First-principles data

[PBEsol] ZrNi5 [F-43m]: DOS near EF (about ±0.2 eV) = 1.155 states/eV per atom
[PBE] CNNb₂ [C2/m, monoclinic], -4.5% biaxial strain parallel to (001): d_max from N to its first coordination shell = 2.325 Å, lattice strain Δd/d0 of the (001) planes = 3.381 %
[RPBE] Fe2CoPd [P4mm], on the lattice of Fe2CoNi: net magnetic moment μ = 1.88 μB per atom
[PBE] N₄Nb₂TaTi [P2/m, monoclinic], at 2.5 GPa: calculated band-gap energy = 0.00 eV
[GLLB-SC] C₄Fe₃Ru [R3, rhombohedral]: calculated minimum direct band gap = 0.710 eV
[r2SCAN+rVV10] ordered Hf₀.₅Zr₀.₅S₂ [C2/m, monoclinic], C2/m atomic arrangement with 67% mixed pairs (remark: doubtful: it includes the strain energy of another functional's geometry): total energy with respect to the C2/m configuration with 33% unlike-atom pairs = 0.353 meV/atom
[PBE] ordered Cs₀.₅Rb₀.₅CdF₃ [Fm-3m, cubic], -2% [111] uniaxial strain: electron effective mass m* = 0.42 m_0
[PBE] ordered VSe₁.₅Te₀.₅, sheet, in-plane εxx = εyy = -2.4%: mean distance to the closest neighbouring atom = 2.512 Å, vertical distance between the top and bottom atoms = 3.514 Å, smallest first-neighbour distance of tellurium = 2.707 Å, d_max from Te to its first coordination shell = 2.728 Å
[CHGNet 0.3.0 (machine-learned potential)] bct tin [I4/mmm, tetragonal] (remark: doubtful: it relaxed to a cell whose proportions differ from the given one's by over 8%): mean atomic volume = 28.2 Å3/atom; vs measured: volume = 29.51 Å³/atom (diffraction)
[PBE] CdPb₂SeTe₂ [P-3m1, trigonal]: mean atomic volume = 31.3 Å3/atom
[LDA] FeGe₂Mn [P6/mmm, hexagonal], -0.5% biaxial strain parallel to (0001): DOS near EF (about ±0.4 eV) = 0.935 states/eV per atom, spin polarisation near the Fermi level = -10.90 %, largest on-site spin moment = 1.318 Bohr magnetons, elastic strain energy = 0.828 meV/atom, half-trace of the in-plane stress tensor (compression negative) = -2.044 GPa
[SCAN] N₂O₃Ti₃ [Cmc2₁, orthorhombic], +1.6% biaxial strain parallel to (001): calculated minimum direct band gap = 2.140 eV
[PBE] MgTi2Co2 [P4/mbm]: largest on-site spin moment = 0.000 Bohr magnetons
[PET-OMat-S (machine-learned potential)] ordered Cd₀.₅Mg₀.₅ [P-6m2, hexagonal]: mean atomic volume = 22.0 Å3/atom; vs measured: Cd0.5Mg0.5 (Pmma): volume = 21.31 Å³/atom (diffraction)
[PBE] N₈Si₃Zr₃ [R3, rhombohedral]: hole effective mass (harmonic mean over directions) = 1.509 m_0
[PBE] Si3C2 [Imm2], at 10 GPa: d_max from Si to its first coordination shell = 2.811 Å, volume change = -7.667 %